Computed values

CsVO$_{3}$ [Pbcm], on the r2SCAN structure | evGW0 | theoretical least direct gap: 6.06 eV
K$_{2}$U$_{3}$O$_{8}$(TeO$_{3}$)$_{2}$ [P$\bar{1}$] | GW (G0W0 from r2SCAN) | theoretical least direct gap: 4.18 eV | quasiparticle weight at valence top: 0.74 | quasiparticle weight at conduction bottom: 0.70 | theoretical band gap with spin-orbit coupling: 3.80 eV | theoretical least direct gap with spin-orbit coupling: 3.83 eV
CaNiN [P4$_{2}$/mmc] | HSE06 | theoretical least direct gap: 0.69 eV
KAg$_{3}$Se$_{2}$ [C2/m] | GW (G0W0 from r2SCAN) | theoretical least direct gap: 1.00 eV | theoretical band gap with spin-orbit coupling: 0.93 eV | theoretical least direct gap with spin-orbit coupling: 0.96 eV [experiment: band gap 1.0 eV (powder, UV-vis spectroscopy)]
Cu$_{2}$CdIn$_{2}$Se$_{5}$ [Cm] | GW (G0W0 from HSE06) | theoretical least direct gap: 0.86 eV
Cs9GaO4 [I4/mcm] | HSE06 | theoretical least direct gap: 0.23 eV
stannite Cu$_{2}$ZnGeSe$_{4}$ [I$\bar{4}$2m] | GW (G0W0 from HSE06) | theoretical least direct gap: 1.12 eV [experiment: Cu2ZnGeSe4 (I-4): band gap 1.38 eV (powder, diffuse reflectance)]
Cu$_{2}$HgSnSe$_{2}$S$_{2}$ [Fmm2] | GW (G0W0 from HSE06) | theoretical least direct gap: 0.71 eV
AgCuCdSiSe$_{4}$ [I$\bar{4}$] | GW (G0W0 from r2SCAN) | theoretical least direct gap: 1.43 eV | theoretical band gap with spin-orbit coupling: 1.39 eV | theoretical least direct gap with spin-orbit coupling: 1.39 eV
Rb2Cu(O2)Cl4 [I4/mmm] | HSE06 | theoretical least direct gap: 3.11 eV
CsEu$_{2}$F$_{7}$ [C2/m] | HSE06 | theoretical least direct gap: 5.11 eV
Ag$_{2}$RhV$_{2}$Se$_{6}$ [P$\bar{1}$] | r²SCAN | theoretical least direct gap: 0.58 eV